Compound; Symmetry; Case; Functional; Result; measured
orthorhombic FeMoP; Pnma; -; PBEsol; "length of lattice vector a 5.842 Å; cell parameter along the b axis 3.638 Å; c-axis length 6.660 Å; density 8.577 g/cm3; avg. NN distance r_NN 2.273 Å; shortest nearest-neighbor distance 2.200 Å"; -
alpha-AlH₃; -; -; HSE06; calculated lowest direct band-gap energy E_dir 3.847 eV; optical gap 3.72 eV (powder, UV-vis diffuse reflectance absorption edge)
orthorhombic Nb₂TaSi₆; C222; -; BLYP; density of states within about 0.4 eV of the Fermi energy 0.313 states/eV per atom; -
rhombohedral AlBi₂TiO₆; R-3; (11-20) surface, film thickness 8.3 Å; PBEsol; electron work function 4.14 eV; -
rhombohedral Sn₂CdMgO₆; R3; neutral point defect Mg_Sn (site 1 of 2), 40-atom host supercell; PBE; "mean outward displacement of first-shell atoms from the defect site 0.019 Å; displacement d_max of the most displaced host atom 0.103 Å"; -
monoclinic MoTaS₄; Cm; isolated sheet, number of layers: 1; PBE+D3(BJ); "avg. NN distance r_NN 2.428 Å; thickness t measured between outermost atomic centres 3.138 Å; length of lattice vector a 3.246 Å; cell parameter along the b axis 5.627 Å"; -
orthorhombic ordered Zr₀.₅Ti₀.₅Si; Pmc2₁; point defect As_Si (next to 2 Si, 3 Ti and 4 Zr), sublattice concentration 1/16; PBEsol; substitution energy E_sub 0.25 eV; -
tetragonal Ti₂HfN₃; I4/mmm; point defect Mo_Hf, sublattice concentration 1/5; PBEsol; density of states within about 0.4 eV of the Fermi energy 0.391 states/eV per atom; -